{"compound": "MoB2", "space_group": "P63/mmc", "system": "at 4 GPa", "experiment": "MoB2 (hexagonal, P6/mmm) at ambient pressure: band gap 0 eV (metallic, no gap)", "method": "GGA-PBEsol", "calculated band-gap energy [eV]": 0.00}
{"compound": "PbSnO3", "space_group": "#38", "system": "-1% strain applied along the [001] axis", "experiment": "unstrained PbSnO3 (Fd-3m): band gap 2.8 eV (powder, UV-vis diffuse reflectance)", "method": "GGA-PBE", "remark": "doubtful", "calculated band-gap energy [eV]": 1.04}
{"compound": "ZrSSe", "space_group": "P3m1", "experiment": "ZrSSe (alloy, P-3m1): band gap 1.32 eV (optical absorption)", "method": "r2SCAN+rVV10", "calculated band-gap energy [eV]": 0.77}
{"compound": "Pb2HfSnO6", "space_group": "#25", "system": "-1% (010) biaxial strain", "method": "GGA-PBE", "calculated band-gap energy [eV]": 2.69}
{"compound": "MnNi3F8", "space_group": "P2/m", "system": "-2.4% biaxial strain in the (001) plane, other dimensions held", "method": "LDA+U", "calculated band-gap energy [eV]": 2.82}
{"compound": "calcite-type TiBO3", "space_group": "R-3c", "method": "GGA-PBEsol", "calculated band-gap energy [eV]": 0.00}
{"compound": "rock-salt PbTe", "space_group": "#225", "system": "-1.2% strain applied along the [001] axis", "experiment": "unstrained PbTe (Fm-3m): band gap 0.19 eV (12 K)", "method": "GLLB-SC", "calculated band-gap energy [eV]": 1.27}
{"compound": "Ni4AgCuSn2", "space_group": "#123", "system": "uniaxial strain ∥ [100]: +1%, transverse dimensions constant", "method": "GGA-PBE", "calculated band-gap energy [eV]": 0.00}
{"compound": "AlB5N6", "space_group": "#189", "method": "HSE", "calculated band-gap energy [eV]": 4.68}
{"compound": "Cs2PtH3F3", "space_group": "Fmm2", "method": "PBE0", "calculated band-gap energy [eV]": 4.68}
{"compound": "Sr2PbTiO6", "space_group": "#38", "method": "GGA-PBE", "remark": "doubtful", "calculated band-gap energy [eV]": 1.01}
{"compound": "P2Se5", "space_group": "#43", "system": "-2.4% (100) biaxial strain", "method": "HSE", "calculated band-gap energy [eV]": 1.22}
{"compound": "GeTiO4", "space_group": "Pmn21", "method": "LDA", "calculated band-gap energy [eV]": 1.49}
{"compound": "MgZnPI", "system": "sheet, +1% uniaxial strain in its plane, at right angles to a shortest lattice vector", "method": "HSE06@PBE", "calculated band-gap energy [eV]": 1.78}
{"compound": "In7AlP7As", "space_group": "Pm", "system": "+1.5% biaxial strain in the (001) plane", "method": "r²SCAN", "calculated band-gap energy [eV]": 0.98}
{"compound": "TlInP2", "space_group": "#160", "system": "+1% (11-20) biaxial strain", "method": "r²SCAN", "calculated band-gap energy [eV]": 0.00}
{"compound": "WMo3S8", "space_group": "#8", "system": "uniaxial strain ∥ [010]: +2%, transverse dimensions constant", "method": "GFN1-xTB (tight binding)", "remark": "doubtful: it relaxed to a cell whose proportions differ from the given one's by over 8%", "calculated band-gap energy [eV]": 1.08}
{"compound": "ZrTiO4", "space_group": "#11", "system": "-0.75% (100) biaxial strain", "experiment": "unstrained ZrTiO4 (alloy, Pbcn): band gap 3.65 eV (diffuse reflectance at room temperature)", "method": "GGA-PBE", "calculated band-gap energy [eV]": 2.85}
{"compound": "Cd2ZnS2Se", "space_group": "Imm2", "system": "-3.6% uniaxial strain along [010]", "method": "GGA-PBEsol", "calculated band-gap energy [eV]": 0.95}
{"compound": "LiS4Br", "system": "sheet", "method": "revPBE", "calculated band-gap energy [eV]": 0.00}
{"compound": "Ge2SiN4", "space_group": "#122", "method": "GGA-PBEsol", "calculated band-gap energy [eV]": 2.36}
{"compound": "GaAl2As3", "space_group": "#8", "system": "Cm-ordered, unlike-pair fraction 39%", "method": "GGA-PBE", "calculated band-gap energy [eV]": 1.16}
{"compound": "PbSrTi2O6", "space_group": "P4mm", "system": "on the lattice of BaSrTi2O6", "experiment": "Pb0.5Sr0.5TiO3 (alloy): optical gap 3.55 eV (film)", "method": "HSE", "calculated band-gap energy [eV]": 3.29}
{"compound": "InNbO4", "space_group": "#52", "system": "same cell size and shape as BiNbO4", "method": "HSE", "calculated band-gap energy [eV]": 2.69}